According to DFT (PBEsol), Sc2CoNi5B4 [Cmmm, orthorhombic] has a mean atomic volume of 10.1 A^3/atom.
According to vdW-DF-cx, Ba2Cd2Au4ZnAg [C222, orthorhombic] has a mean atomic volume of 23.9 A^3/atom.
According to PET-OMat-S (machine-learned potential), Ga2S2Se [Cc, monoclinic] has a mean atomic volume of 24.4 A^3/atom.
According to DFT (r2SCAN), Au2AgCoIn2 [P-4m2, tetragonal] (remark: not the ground state) has a mean atomic volume of 21.0 A^3/atom.
At the DFT (PBEsol) level, InAl5PAs5 [Pmm2, orthorhombic] shows a mean atomic volume of 23.3 A^3/atom.
At the PET-MAD-S 1.6 (machine-learned potential) level, ordered Mg0.75Cd0.25S [R-3m, rhombohedral] shows a mean atomic volume of 18.3 A^3/atom.
According to hybrid DFT (HSE06), VSb4 [C2/c] (remark: doubtful: it relaxed to a cell whose proportions differ from the given one's by over 8%) has a mean atomic volume of 29.0 A^3/atom.
According to DFT (r2SCAN), MgTiRu2 [P4/mmm, tetragonal] has a mean atomic volume of 14.7 A^3/atom.
According to SevenNet-l3i5+D3(BJ) (machine-learned potential), elemental fluorine [R-3m, rhombohedral] (1 GPa) has a mean atomic volume of 13.5 A^3/atom.
According to DFT (r2SCAN), Na2AsPS4 [P1, triclinic] (uniaxial [001] strain of +1%) has a mean atomic volume of 23.5 A^3/atom.
According to PET-MAD-S 1.6 (machine-learned potential), LaTiN2 [R-3m, rhombohedral] has a mean atomic volume of 13.0 A^3/atom.
At the DFT (PBEsol) level, ordered Mg0.2Cd0.4Hg0.4Te [R3m, rhombohedral] shows a mean atomic volume of 34.1 A^3/atom.
According to PET-MAD-S 1.6 (machine-learned potential), TiAuIn2 [P4/mmm, tetragonal] has a mean atomic volume of 19.2 A^3/atom.
At the r2SCAN+D3(BJ) level, arsenic(III) selenide [C2/m, monoclinic] shows a mean atomic volume of 24.1 A^3/atom. Experiment gives As2Se3 (C2/m) a volume of 23.13 Å³/atom (diffraction).
At the MS2 level, ZrSnO4 [Cmmm, orthorhombic] (superlattice period 1 + 1) shows a mean atomic volume of 12.5 A^3/atom.
At the MACE-MPA-0 (machine-learned potential) level, ordered Sc2In0.5Al0.5 [P-6m2, hexagonal] shows a mean atomic volume of 22.4 A^3/atom.
According to SevenNet-l3i5 (machine-learned potential), Ca3GeO5 [P-43m, cubic] has a mean atomic volume of 14.7 A^3/atom.
At the MACE-MPA-0 (machine-learned potential) level, CsGaCdBr6 [P312, trigonal] shows a mean atomic volume of 39.9 A^3/atom.
At the PET-OMAD-S (machine-learned potential) level, ordered CaCuSi0.5Ge0.5 [P-6m2, hexagonal] shows a mean atomic volume of 19.8 A^3/atom.
According to DFT (PBEsol), ordered BaZn2Al0.5Ga0.5Sn [Amm2, orthorhombic] has a mean atomic volume of 23.1 A^3/atom.
At the MS2 level, AlB2N2P [I-4m2, tetragonal] (uniaxial [001] strain of -1.5%) shows a mean atomic volume of 9.2 A^3/atom.
According to MEAM (force field), TiNi5 [Cmmm, orthorhombic] (uniaxial [001] strain of -3%) has a mean atomic volume of 11.5 A^3/atom.
At the DFT (PBEsol) level, La2CdCuSi2 [P-6m2, hexagonal] shows a mean atomic volume of 22.4 A^3/atom.
According to DFT (PBEsol), SrAlGaS2Se2 [Ama2] has a mean atomic volume of 24.5 A^3/atom.
At the DFT (r2SCAN) level, Be2Cd2HgTe5 [R3m, rhombohedral] shows a mean atomic volume of 30.1 A^3/atom.
According to DFT (r2SCAN), CsBaGaCl6 [P312] has a mean atomic volume of 37.1 A^3/atom.
At the TM level, Sc2AlN3 [I4/mmm, tetragonal] (-1% isotropic strain within the (001) plane) shows a mean atomic volume of 10.4 A^3/atom.
At the SevenNet-0 (machine-learned potential) level, MgZn2SbAs [C2/m, monoclinic] shows a mean atomic volume of 22.1 A^3/atom.
At the AM05 level, Cd3HgS3Se [Pm] shows a mean atomic volume of 26.1 A^3/atom.
At the DFT (PBEsol) level, BeLiVO4 [I-4] shows a mean atomic volume of 11.0 A^3/atom.
According to SevenNet-l3i5 (machine-learned potential), ordered Cd0.2Hg0.8Se0.6Te0.4 [Cm, monoclinic] has a mean atomic volume of 33.1 A^3/atom.
At the PET-OMat-S (machine-learned potential) level, MgSc2Se2Te2 [P1] shows a mean atomic volume of 33.9 A^3/atom.